Calculated properties

Formula & Space group & System & experiment & Functional & Total (electronic + ionic) dielectric constant \\
\hline
InScGe2O7 & C2 & - & - & r2SCAN & 14 \\
YScSe2O6F2 & Pm & - & - & PBEsol & 11 \\
LaPbO$_{2}$Br & #107 & - & - & r2SCAN & 17 \\
Rb2GeF4Br2 & I4/mmm & +2.25% biaxial strain in the (100) plane & - & r2SCAN & 5 \\
K2TeS3 & Cc & - & - & r2SCAN & 7 \\
KSnS3 & P-1 & - & - & r2SCAN & 10 \\
YCuOTe & #129 & - & - & r2SCAN & 18 \\
AlN & F-43m & -3% uniaxial strain along [110] & AlN (F-43m): static permittivity = 8.07 (film, from the ellipsometric dielectric function) & r2SCAN & 8 \\